Computed values

crystal; symmetry; method; remark; computed E_g [eV]; measured
Ge2La3Ni2; Immm, #71; PBEsol; -; 0.00; -
ordered In0.75Al0.25P; I-42m, #121; DD-r2SCANH with spin-orbit coupling; -; 2.16; In0.75Al0.25P (alloy, P63mc): band gap 2.05 eV (nanostructure, 300 K, cathodoluminescence)
ScNi2Si3; I4/mmm; PBEsol; -; 0.00; -
ordered In0.25Ga0.75Te; I422, #97; HSE06; -; 0.34; -
orthorhombic ZnSiN2; Pna21; an optimally tuned hybrid with spin-orbit coupling; -; 5.49; -
In2Se; P-3m1; HSE06; -; 0.00; -
CdC2O4; P21/c; DD-RSH-CAM with spin-orbit coupling; -; 7.49; -
Fe6Ga3Mn; P21/m, #11; r2SCAN; -; 0.00; -
In4KNa8; I4/mmm, #139; r2SCAN; -; 0.00; -
CsGa2H8Na; R-3, #148; HSE06; -; 6.23; -
In2Si2O7; C2/m; HSE06; -; 4.76; -
CaCu2SiSeS3; Cm; HSE06; -; 2.66; -
CsSb2S4; P-1; HSE06+D3; -; 1.75; band gap 2.05 eV (experimental gap quoted from McCarthy and Kanatzidis)
ErHo6S8; Fm-3m, #225; r2SCAN; 4f levels left out; 0.00; -
O6ScY3; R-3, #148; DD-RSH-CAM with spin-orbit coupling; -; 7.56; -
AgF6GeK; P312, #149; HSE06 with spin-orbit coupling; -; 4.82; -